Computed values

Within DFT-LDA, cubic CdS (space group No. 216) is found to have a Poisson's ratio (Hill) of 0.370, a polycrystalline longitudinal sound velocity of 4.247 km/s, a transverse elastic wave velocity in the polycrystal of 1.927 km/s and a θ_D^el of 223.0 K. In the lab, CdS (P63mc) shows a Poisson's ratio of 0.364 (isotropic average of measured elastic constants) and a Debye temperature of 215 K (from elastic constants, low-temperature limit, T = 0). In the lab, CdS (hexagonal, point group 6mm, P63mc) shows a transverse speed of sound of 1800 m/s (single crystal, shear mode). In the lab, CdS (wurtzite, P63mc) shows a longitudinal speed of sound of 4.24 km/s.